DFT results

formula  space group  theory  energy of formation [eV per atom]  measured
Na2CoTe2  No. 72  r²SCAN+rVV10  -0.7  -
Li2AgLuCl6  No. 163  r2SCAN meta-GGA  -2.0  -
GdZn2In  No. 51  r2SCAN meta-GGA  -0.4  -
KCaBi  No. 194  r²SCAN+rVV10  -0.8  -
BaAc2Si2O8  R-3  r2SCAN meta-GGA  -3.5  -
BeSiB2P4  No. 82  GGA-PBE  -0.3  -
Li7Ge2O6F3  No. 36  r²SCANh  -2.5  -
SrAg2MnV2O8  No. 15  r²SCAN+U  -2.1  -
NaCuMnS2  No. 10  GGA-PBE  -0.7  -
Y2Pt3Si  P-1  r2SCAN meta-GGA  -1.3  -
OsGa3  No. 136  r2SCAN meta-GGA  -0.3  formation enthalpy -110 kJ/mol, or -0.284 eV/atom (298 K, direct synthesis calorimetry)
SrSiTeO6  No. 149  HSE06 hybrid DFT  -2.2  -
AgAlCl5  No. 12  r²SCAN+rVV10  -1.3  -
VO2  P21/c  HSE06 hybrid DFT  -2.6  formation enthalpy -713 kJ/mol (298 K)
TcRhGeAs  No. 11  GGA-PBEsol  -0.4  -
Rb3Bi2Br9  No. 150  r²SCAN+rVV10  -1.3  -
GdSn3N5  Cmcm  GGA-PBE  -0.1  -
Li2CdSi  No. 10  r2SCAN meta-GGA  -0.2  -
Tl3TaS4  No. 155  r2SCAN meta-GGA  -0.8  -
CuZrI6  C2  r²SCAN+rVV10  -0.7  -
VWO5  No. 85  r²SCAN+U  -2.3  -
K2Pd3S6  C2/m  r²SCAN+rVV10  -0.7  -
AgHgSCl  P21/m  r2SCAN meta-GGA  -0.4  -
Ba2Ni9B6  R-3m  GGA-PBE  -0.2  -